We ran r²SCAN on AlTi5 (space group P-62m, no. 189) and found that its CIE L* is 80, its a* value is 1, its colour coordinate b* is 0.00 and its chroma (C*_ab) is 1.

We ran r²SCAN+U on Ba3Fe2WO9 (space group P63mc) and found that its Pugh ratio (K/G) is 2.08, its longitudinal acoustic velocity is 5.54 km/s, its transverse speed of sound is 3.00 km/s, its v_m is 3.35 km/s, its Debye temperature is 417 K and its glass limit of κ_lat is 1.1 W/mK.

We ran r²SCAN on In5AgSc2 (space group Pbam, no. 55) and found that its shortest Ag–In bond length is 2.99 angstrom and its shortest Sc–In bond length is 3.08 angstrom.

When RhLa2B10 (space group Pbam, no. 55) is calculated with r²SCAN, the bulk resistivity times mean free path along the axis where the product is largest is 32.0 ×10⁻¹⁶ Ω m².

When InAu8Cu2 (space group C2/m, no. 12) is calculated with r²SCAN, the C11 is 171 GPa, the C12 is 133 GPa, the C13 is 112 GPa, the C22 is 172 GPa, the C23 is 127 GPa and the C33 is 175 GPa.

When CaMgSi2O6 (space group C2/c) is calculated with r²SCAN, the Pugh ratio (K/G) is 1.61, the longitudinal acoustic velocity is 7.10 km/s, the transverse speed of sound is 4.14 km/s, the v_m is 4.59 km/s, the Debye temperature is 590 K and the glass limit of κ_lat is 1.6 W/mK. In the lab, CaMgSi2O6 (C2/c) shows a longitudinal speed of sound of 8.06 km/s (diopside, 298 K, Voigt-Reuss-Hill average), a transverse speed of sound of 4390 m/s (diopside, isotropic average, natural mineral), a mean speed of sound of 4.989 km/s (measured elastic constants) and a Debye temperature of 662 K (298 K, from elastic constants).

When Au2AgRhBa6 (space group R3, no. 146) is calculated with r²SCAN, the density of states at the Fermi level is 0.55 per eV per atom.

We ran r²SCAN on Al2Pt4Ni3 (space group C2/m, no. 12) and found that its shear modulus μ is 76.2 GPa, its modulus of elasticity is 205 GPa, its ν is 0.34, its volumetric mass density is 14 g/cm^3, its bulk modulus of elasticity is 218 GPa and its universal anisotropy index A^U is 0.72.